1. Si (Pm-3m): PBEsol volume 15.9 Å3/atom; vs observed: Si (Fd-3m): volume = 20.02 Å³/atom (diffraction)
2. Ba₃Zn₂As₄ (#12): PBE volume 28.9 Å3/atom; vs observed: volume = 28.08 Å³/atom (296 K, diffraction)
3. Zr5TiN6 (C2/m): LDA volume 11.2 Å3/atom
4. Cu2AlGaO4 (P312): PBEsol volume 10.4 Å3/atom
5. KBiHf₂O₆ (#225): LDA volume 13.3 Å3/atom
6. Ag2ZnSnS4 (I-42m): optB88-vdW volume 23.9 Å3/atom
7. alpha-trisilicon tetranitride, -2% biaxial strain in the (0001) plane: PBE volume 10.4 Å3/atom; vs observed: unstrained Si3N4 (P31c): volume = 10.49 Å³/atom (diffraction)
8. h-TiAl₂, -2.4% biaxial strain in the (001) plane: EAM (force field) volume 16.2 Å3/atom; vs observed: unstrained TiAl2 (Cmmm): volume = 16.09 Å³/atom (diffraction)
9. NbTiSiGe (#47), at 10 GPa: optB88-vdW volume 15.3 Å3/atom
10. diberyllium carbide (#225), +2.4% biaxial strain in the (110) plane: SevenNet-l3i5 (machine-learned potential) volume 7.0 Å3/atom; vs observed: unstrained Be2C (Fm-3m): volume = 6.77 Å³/atom (diffraction)
11. PbGe9 (Imm2), -1.5% uniaxial strain along [100]: PET-OMAD-S (machine-learned potential) volume 24.2 Å3/atom
12. cubic perovskite caesium cadmium fluoride (#221), +1% biaxial strain in the (111) plane: r2SCAN volume 18.3 Å3/atom
13. hcp Ni (P63/mmc), -1.6% biaxial strain in the (11-20) plane: PBEsol volume 10.2 Å3/atom; vs observed: unstrained Ni (Fm-3m): volume = 10.94 Å³/atom (293 K, diffraction)
14. CsBa₂AsCl₂ (#187): MACE-MPA-0 (machine-learned potential) volume 39.3 Å3/atom
15. Cs₄BiTaH₁₂ (#164): PW91 volume 20.1 Å3/atom
16. Ga₆AlN₇ (#12): r²SCAN+rVV10 volume 9.2 Å3/atom
17. delta′-niobium(III) nitride (#194): vdW-DF-cx volume 10.6 Å3/atom; vs observed: volume = 10.55 Å³/atom (diffraction)
18. Ga₄Sb₃P (#215), +0.5% biaxial strain in the (001) plane: PET-OMat-S (machine-learned potential) volume 27.7 Å3/atom
19. WMoSe4 (P-6m2): optB88-vdW volume 21.5 Å3/atom
20. YSi₂TaO₈ (#119), -2% uniaxial strain along [100]: SevenNet-l3i5 (machine-learned potential) volume 11.2 Å3/atom
21. PtNi (#166): EAM (force field) volume 12.7 Å3/atom
22. W₂Al₅N₇ (#187): r2SCAN volume 9.3 Å3/atom
23. 1T-tantalum(IV) selenide: LDA volume 20.5 Å3/atom; vs observed: TaSe2 (P63/mmc): volume = 21.75 Å³/atom (diffraction)
24. TiAl3-type TaGa₃, +1% biaxial strain in the (001) plane: PBEsol volume 15.8 Å3/atom; vs observed: unstrained TaGa3 (I4/mmm): volume = 16.05 Å³/atom (diffraction)